First-principles data

triclinic ordered PtBr₀.₅Cl₁.₅ (#1) by r2SCAN+D4 → V/N 24.2 Å3/atom
cubic Ba₃NF₃ (#221) by DFT-HSE06 → V/N 24.0 Å3/atom
rhombohedral CuCo₂O₄H (#166) by r2SCAN+rVV10 → V/N 8.6 Å3/atom
trigonal LiV₂F₆ (#150) by r2SCAN+U → V/N 10.9 Å3/atom
cubic CaCr₂O₄ (calcium chromite) (#227) by r2SCAN+U → V/N 11.7 Å3/atom [expt.: CaCr2O4 (Pmmn): volume = 11.79 Å³/atom (diffraction)]
cubic FePd (iron palladium) (#227) by DFT-r2SCAN → V/N 13.8 Å3/atom
monoclinic La₃AcN₂Te₃ (#8) by r2SCANh → V/N 30.2 Å3/atom
monoclinic AgP₂O₆ (#4) by DFT-r2SCAN → V/N 16.5 Å3/atom
orthorhombic Na₂ZnSiS₄ (#31) by r2SCAN+rVV10 → V/N 22.3 Å3/atom
trigonal CuCdI₃ (#164) by r2SCAN+rVV10 → V/N 32.5 Å3/atom
trigonal Mg₂Ti₂C (#164), ISPIN = 1 by DFT-r2SCAN → V/N 16.7 Å3/atom
orthorhombic RbVO₂F (#25) by r2SCAN+rVV10 → V/N 15.0 Å3/atom
orthorhombic Sn₂P₂S₆ (tin thiohypodiphosphate) (#36) by r2SCAN+rVV10 → V/N 25.5 Å3/atom [expt.: Sn2P2S6 (P21/c): volume = 22.66 Å³/atom (diffraction)]
rhombohedral CsZnF₃ (cesium zinc trifluoride) (#166) by DFT-PBE → V/N 17.5 Å3/atom
zircon-type dysprosium chromate by DFT-PBE → V/N 13.4 Å3/atom [expt.: volume = 13.34 Å³/atom (diffraction)]
orthorhombic LiLaSnP₂ (#62) by DFT-r2SCAN → V/N 24.6 Å3/atom
orthorhombic VMoF₆ (#74) by r2SCAN+U → V/N 19.1 Å3/atom
triclinic MgPuO₂(OH)₄·2H₂O (#2) by DFT-HSE06 → V/N 8.4 Å3/atom
monoclinic Ni₃Bi₂S₂ (#15) by DFT-r2SCAN → V/N 18.0 Å3/atom [expt.: Ni3Bi2S2 (C2/m): volume = 18.28 Å³/atom (diffraction)]
orthorhombic NaH₂P₃O₆F₆ (#36) by r2SCAN+rVV10 → V/N 14.4 Å3/atom
rhombohedral MnS₂ (manganese disulfide) (#166) by DFT-r2SCAN → V/N 21.4 Å3/atom [expt.: MnS2 (Pa-3): volume = 18.76 Å³/atom (diffraction)]
rhombohedral AsCl₅ (arsenic pentachloride) (#160) by r2SCAN+D3 → V/N 30.3 Å3/atom
rhombohedral Li₆LaSb₃ (#166) by r2SCAN+D4 → V/N 20.7 Å3/atom
trigonal Ti₆Sb₂N (#164) by DFT-PBEsol → V/N 15.6 Å3/atom